DFT results

Formula; Space group; System; Functional; Remark; Result; experiment
Hg₄MgTe₇Zn₂; Imm2; -; r²SCAN; -; "lattice constant a 4.533 Å; lattice constant b 4.539 Å; lattice constant c 45.16 Å; density 6.615 g/cm³; mean distance to the nearest neighbour 2.760 Å"; -
Rb2K2Ag2AsP; P1; P1 order with 67% unlike pairs; GGA-PBEsol; -; energy relative to the Pm order 0.141 meV/atom; -
C10H5FN2; P-1; -; HSE06+D3(BJ); without LO-TO splitting; highest zone-center phonon 3253 cm⁻¹; -
O₆SbYZn₂; R3; -; GGA-PBEsol; -; formation energy -2.07 eV per atom; -
ordered ZnSe₀.₁₂₅Te₀.₈₇₅; R3m; -; MACE-MPA-0 (machine-learned potential); -; formation energy -0.51 eV per atom; -
C₂₀H₁₂N₄NiS₈; P1̄; at 4 GPa; rVV10; -; "lattice constant a 5.504 Å; lattice constant b 7.075 Å; lattice constant c 12.78 Å; density 2.169 g/cm³; mean distance to the nearest neighbour 1.305 Å; shortest distance from C to its first shell of neighbours 1.089 Å"; -
Ti3Ni3Ge2Si; Imm2; on the lattice of Ti3Pt3Ge2Si; r2SCAN+rVV10; -; calculated band gap 0.60 eV; -
MoPt2-type Ni₂V; -; -; HSE06; -; calculated band gap 0.00 eV; -
Ag₃RbS₂; C2/m; -; r²SCAN; -; volume 23.2 Å³ per atom; volume 23.08 Å³/atom (diffraction)
HfS₈SnV₂; P2/m; -; optB86b-vdW; -; magnetic moment 0.15 μB per atom; -
Sr2TiMoO6; Fm-3m; -; HISS; -; "density of states within about 0.2 eV of the Fermi level 0.280 states/eV per atom; elastic constant C11 366.8 GPa; elastic constant C12 135.8 GPa; elastic constant C44 -152.3 GPa"; -
Hg₃SSnTe₃; P3m1; -; SevenNet-l3i5 (machine-learned potential); -; formation energy -0.17 eV per atom; -
Co3Ni7; Amm2; +2% uniaxial strain along [100], other dimensions held; r²SCAN; -; "density of states within about 0.2 eV of the Fermi level 0.933 states/eV per atom; spin polarisation near the Fermi level -68.44 %; largest spin moment on one atom 1.969 μB"; -
CaGa₃Li; I4̄m2; -4.5% uniaxial strain along [100]; rSCAN; -; density of states within about 0.2 eV of the Fermi level 0.329 states/eV per atom; -
Al₃Cu₂Ni; P4mm; -; r2SCAN-L; -; calculated band gap 0.00 eV; -
Ba₂GeSnZn₂; P6̄m2; -; GGA-PBEsol; -; formation energy -0.50 eV per atom; -
LaYAg3Zn; Cm; -; r²SCAN; -; "shortest distance from Zn to its first shell of neighbours 2.647 Å; longest distance from Zn to its first shell of neighbours 2.826 Å"; -
AlGaK₄Li₂P₄; I222; at 4 GPa; r²SCAN; -; calculated band gap 2.20 eV; -
Hf2Zr2TiO10; R3m; -; PBEsol+DMFT; -; "largest lasting moment of a d shell in the paramagnet 0.000 μB; largest instantaneous moment of a d shell 1.141 μB"; -
Ca2LuSbO6; C2/m; -; GGA-PBEsol; -; electron effective mass 0.41 electron masses; -
Cu3Sb; Pm-3m; -; MS-PBEl; -; volume 14.3 Å³ per atom; -
Cr₃HfN₂; P4mm; -; GGA-PBEsol; doubtful; "elastic constant C13 105.5 GPa; elastic constant C33 492.9 GPa; elastic constant C44 108.9 GPa; largest spin moment on one atom 2.139 μB; Poisson's ratio (Hill average) 0.236; longitudinal speed of sound in a polycrystal 6.829 km/s"; -
Al₆Si₅; R3̄c; +2% uniaxial strain along [0001]; LDA; -; electron effective mass 0.23 electron masses; -
NTiY₃; Pm3̄m; -; GGA-PBEsol; doubtful: two programs disagree under PBEsol; magnetic moment 0.00 μB per atom; -